Formula & Symmetry & Method & Mean atomic volume [Å³ per atom] & observed \\
\hline
orthorhombic AlAs$_{3}$Ga$_{2}$ & No. 44 & PET-OMAD-S (machine-learned potential) & 22.8 & - \\
tetragonal Bi$_{2}$O$_{2}$Se & No. 139 & PBEsol & 18.3 & volume 18.49 Å³/atom (diffraction) \\
monoclinic ordered MoS$_{0.5}$Se$_{1.5}$ & No. 8 & PET-MAD-S 1.6+D3(BJ) (machine-learned potential) & 20.0 & - \\
trigonal SSeSn & No. 156 & PBE+D3(BJ) & 23.9 & - \\
cubic O$_{2}$Zr & - & PBEsol & 10.8 & volume 11.34 Å³/atom (diffraction) \\
tetragonal TaTe$_{4}$ & No. 124 & PET-OMat-S (machine-learned potential) & 30.0 & TaTe4 (P4cc): volume 28.89 Å³/atom (diffraction) \\
orthorhombic Ge$_{2}$Pt & No. 58 & SevenNet-l3i5 (machine-learned potential) & 18.3 & volume 17.39 Å³/atom (diffraction) \\
CrSb2 & Pnnm & PBEsol & 21.4 & volume 22.59 Å³/atom (diffraction) \\